First-principles data

trigonal ordered ZnS0.5Se0.5 (P3m1, no. 156), -0.8% equibiaxial strain in (0001); GGA-PBEsol; transverse speed of sound in a polycrystal: 2.503 km/s; elastic Debye temperature: 305.0 K
rock salt titanium carbide (Fm-3m, no. 225); GGA-PBEsol; volume: 9.9 Å³ per atom [experiment: volume = 10.13 Å³/atom (diffraction)]
tetragonal Nb2Si2C3 (I4/mmm, no. 139); SevenNet-0 (machine-learned potential) (remark: without LO-TO splitting); highest zone-center phonon frequency: 806 cm⁻¹
rhombohedral BaHgO2 (R-3m, no. 166), -1.5% equibiaxial strain in (0001); r2SCAN meta-GGA; computed band gap: 2.74 eV
anatase titanium dioxide, at 5 GPa; DFT-LDA; computed band gap: 1.96 eV [experiment: TiO2 (anatase, I41/amd) at ambient pressure: band gap = 3.3 eV (approximate value)]
hexagonal lanthanum scandate (LaScO3) (P-6m2, no. 187), at 1.5 GPa; rev-vdW-DF2; computed band gap: 1.47 eV [experiment: LaScO3 (Pnma) at ambient pressure: band gap = 6.0 eV (onset of optical conductivity)]
tetragonal TaRuCo2 (P4/mmm, no. 123); GGA-PBE; density of states within about 0.2 eV of the Fermi level: 1.000 states/eV per atom; mean Fermi velocity: 3.309 10⁵ m/s
rock salt lead selenide (Fm-3m, no. 225), -3% strain along [001], no Poisson relaxation; PET-MAD-S 1.6 (machine-learned potential); energy relative to the unstrained cell: 10.73 meV/atom; uniaxial stress, positive in tension: -4.084 GPa
tetragonal HfNbTiN3 (I4mm, no. 107), in the HfZrTiN3 lattice; DFT-LDA; computed band gap: 0.00 eV
rhombohedral TiSiC2 (R3m, no. 160); MACE-MPA-0 (machine-learned potential); shear modulus (Hill average): 59.38 GPa; Young's modulus (Hill average): 158.4 GPa; elastic constant C11: 285.9 GPa; elastic constant C12: 155.4 GPa; elastic constant C13: 85.41 GPa; elastic constant C33: 230.1 GPa
cubic LiAu2Al (Fm-3m, no. 225); PET-OMAD-S (machine-learned potential) (remark: without LO-TO splitting); highest zone-center phonon frequency: 378 cm⁻¹
tetragonal TiWRuIr (P4mm, no. 99); MACE-MPA-0 (machine-learned potential) (remark: without LO-TO splitting); highest zone-center phonon frequency: 236 cm⁻¹
cubic SrBi3 (Pm-3m, no. 221); DFT-LDA (remark: doubtful); density of states within about 0.2 eV of the Fermi level: 0.482 states/eV per atom; mean Fermi velocity: 9.192 10⁵ m/s
Heusler LiNi2Sn; r2SCAN meta-GGA; volume: 13.1 Å³ per atom [experiment: volume = 13.25 Å³/atom (diffraction)]
TiNb2N3 (P-6m2); GGA-PBEsol; bulk modulus: 314 GPa
rock-salt CaSe (Fm-3m); SevenNet-0 (machine-learned potential); volume: 26.5 Å³ per atom
hexagonal VTa3N4 (P-6m2, no. 187); r2SCAN meta-GGA; elastic constant C44: 240.3 GPa; Poisson's ratio (Hill average): 0.208; longitudinal speed of sound in a polycrystal: 7.249 km/s; transverse speed of sound in a polycrystal: 4.402 km/s; elastic Debye temperature: 666.3 K
trigonal magnesium antimonide (Mg3Sb2) (P-3m1, no. 164), -1.5% strain along [11-20], no Poisson relaxation; r2SCAN meta-GGA; energy relative to the unstrained cell: 1.584 meV/atom; uniaxial stress, positive in tension: -1.298 GPa
tetragonal NaAgBr2 (P4/mmm, no. 123); HSE06@PBE; computed band gap: 2.26 eV
zinc blende silicon carbide, at 5 GPa; PW91; mean electron effective mass: 0.28 electron masses [experiment: SiC (zincblende, F-43m) at ambient pressure: electron mass = 0.31 m_e]
tetragonal ordered Sc0.5Al0.5N (P-4m2, no. 115), -0.8% equibiaxial strain in (001); PBE0; computed smallest direct gap: 5.030 eV
trigonal Hf2TaC3 (P-3m1, no. 164); GGA-PBEsol; density: 13.52 g/cm³; mean distance to the nearest neighbour: 2.260 Å; lattice constant a: 3.212 Å; lattice constant c: 7.887 Å; mean distance from the Ta site to its 6 nearest neighbours: 2.237 Å
Sc2AlN3 (P-3m1); GGA-PBEsol (remark: without LO-TO splitting); highest zone-center phonon frequency: 698 cm⁻¹
cubic YAg (Pm-3m, no. 221), in the YIn lattice; r2SCAN+rVV10; density of states within about 0.2 eV of the Fermi level: 0.648 states/eV per atom; mean Fermi velocity: 5.675 10⁵ m/s